{"compound": "cubic Ti7Te", "space_group": "Fm-3m, No. 225", "system": "at a pressure of 9 GPa", "method": "DFT-r2SCAN", "volume per atom [Å3/atom]": 16.3}
{"compound": "tetragonal Ta4Au", "space_group": "I4/m, No. 87", "method": "DFT-HSE06", "volume per atom [Å3/atom]": 17.9}
{"compound": "trigonal Nb2Sn3SSe9", "space_group": "P3m1, No. 156", "system": "(0001) plane strained biaxially by +1.5%", "method": "r2SCAN+rVV10", "volume per atom [Å3/atom]": 24.8}
{"compound": "tetragonal FePt3Zn2", "space_group": "P4/mmm, No. 123", "method": "DFT-HSE06", "volume per atom [Å3/atom]": 14.4}
{"compound": "orthorhombic Ni5CoPd3Pt", "space_group": "Pmm2, No. 25", "method": "DFT-r2SCAN", "volume per atom [Å3/atom]": 12.5}
{"compound": "tetragonal MgCd2Sn3O6", "space_group": "P4mm, No. 99", "method": "r2SCAN+rVV10", "volume per atom [Å3/atom]": 16.6}
{"compound": "cubic NbMnFeGa", "space_group": "P-43m, No. 215", "method": "DFT-PBEsol", "volume per atom [Å3/atom]": 12.7}
{"compound": "orthorhombic VSn2TaO8", "space_group": "Immm, No. 71", "method": "MACE-MPA-0 (machine-learned potential)", "volume per atom [Å3/atom]": 12.1}
{"compound": "tetragonal TiMnTe8", "space_group": "P422, No. 89", "method": "DFT-r2SCAN", "volume per atom [Å3/atom]": 31.1}
{"compound": "1T-platinum disulfide", "space_group": "P-3m1, No. 164", "method": "HSE06+D3", "volume per atom [Å3/atom]": 18.5, "experiment": "volume 18.26 Å³/atom (diffraction)"}
{"compound": "BaO6", "space_group": "C2/c", "method": "DFT-r2SCAN", "volume per atom [Å3/atom]": 15.1}
{"compound": "rhombohedral TlAlF6", "space_group": "R-3, No. 148", "method": "vdW-DF-cx", "volume per atom [Å3/atom]": 12.5}
{"compound": "rhombohedral CS14", "space_group": "R-3m, No. 166", "system": "at a pressure of 3 GPa", "method": "r2SCAN+D3(BJ)", "volume per atom [Å3/atom]": 21.8, "experiment": "CS14 (R-3m) at ambient pressure: volume 25.30 Å³/atom (diffraction)"}
{"compound": "Cs2SO3", "space_group": "P-3m1", "method": "OFR2", "volume per atom [Å3/atom]": 22.8}
{"compound": "tetragonal Ti4O5", "space_group": "I4/m, No. 87", "system": "uniaxial strain ∥ [001]: +1%", "method": "HSE12s", "volume per atom [Å3/atom]": 9.9}
{"compound": "monoclinic SrN6", "space_group": "P2_1/m, No. 11", "method": "vdW-DF3-opt2", "volume per atom [Å3/atom]": 14.1}
{"compound": "PtCoCu6", "space_group": "P4/mmm", "system": "+0.8% biaxial strain in the (001) plane", "method": "PET-OMat-S (machine-learned potential)", "volume per atom [Å3/atom]": 12.3}
{"compound": "hexagonal Y8Pd", "space_group": "P-62m, No. 189", "system": "(0001) plane strained biaxially by -2.4%", "method": "DFT-r2SCAN", "volume per atom [Å3/atom]": 29.6}
{"compound": "hexagonal MoNi5", "space_group": "P-62m, No. 189", "system": "at a pressure of 5 GPa", "method": "EAM (force field)", "volume per atom [Å3/atom]": 11.3}
{"compound": "tetragonal CoNb6", "space_group": "I4/mmm, No. 139", "system": "uniaxial strain ∥ [001]: +1.5%", "method": "PET-MAD-S 1.6 (machine-learned potential)", "volume per atom [Å3/atom]": 17.0}
{"compound": "monoclinic HfGe3O8", "space_group": "Cc, No. 9", "method": "DFT-HSE06", "volume per atom [Å3/atom]": 9.8}
{"compound": "rhombohedral Ca2AuO2I", "space_group": "R-3m, No. 166", "method": "DFT (LDA)", "volume per atom [Å3/atom]": 20.0}
{"compound": "21R-silicon carbide", "system": "at a pressure of 2 GPa", "method": "GFN1-xTB (tight binding)", "volume per atom [Å3/atom]": 11.2, "experiment": "SiC (P3m1) at ambient pressure: volume 10.35 Å³/atom (diffraction)"}
{"compound": "orthorhombic W4Nb3ReSn4", "space_group": "Amm2, No. 38", "method": "PET-OMat-S (machine-learned potential)", "volume per atom [Å3/atom]": 19.9}